Melting point, by material and method

rock-salt LiI. Calculations give 574.2 K with DFT (r2SCAN). Experiment gives 469 °C, or 742 K (cubic).

B20 CoSi (P213). Calculations give 1900 K with DFT (r2SCAN). Experiment gives 1733 K, 1728 K and 1693 K (cubic).

Tl3AsSe3 (R3m). Calculations give 593.1 K with DFT (r2SCAN). In the lab it is 584 K and 583 K (hexagonal, single crystal).

rock-salt SrSe. Calculations give 2337 K with DFT-PBEsol and 2468 K with DFT (r2SCAN). Measurements give 1873 K (phase diagram).

chalcopyrite CdSiAs2. Calculations give 1178 K with DFT (r2SCAN) and 889.6 K with DFT-PBEsol. Measurements give 857 °C, or 1130 K (or peritectic or liquidus temperature) and 850 °C, or 1123 K (chalcopyrite).

K2NiF4-type Rb2ZnF4 (I4/mmm). Calculations give 839 K with PET-MAD corrected by r2SCAN, by thermodynamic integration. Measurements give 640 °C, or 913 K.

CaAl2Si2 (P-3m1). Calculations give 1309 K with DFT (r2SCAN). In the lab it is 940 °C, or 1213 K (congruent, approximate).